{"compound": "TaNb3N4", "space_group": "P3m1, No. 156", "method": "PET-OMAD-S (machine-learned potential)", "remark": "without LO-TO splitting", "ω_max(Γ) [cm⁻¹]": 612}
{"compound": "BiSbTe3", "space_group": "R3m", "system": "-1.5% biaxial strain in the (0001) plane", "method": "CHGNet 0.3.0+D3(BJ) (machine-learned potential)", "remark": "without LO-TO splitting", "ω_max(Γ) [cm⁻¹]": 133, "experimental value": "unstrained BiSbTe3 (alloy, R-3m): highest zone-centre phonon = 155.5 cm⁻¹ (Raman)"}
{"compound": "MgCdZn2S4", "space_group": "Cm, No. 8", "method": "PBEsol", "remark": "without LO-TO splitting", "ω_max(Γ) [cm⁻¹]": 361}
{"compound": "CdZnO2", "space_group": "P3m1", "system": "+1.2% biaxial strain in the (0001) plane", "method": "PBEsol", "remark": "without LO-TO splitting", "ω_max(Γ) [cm⁻¹]": 525}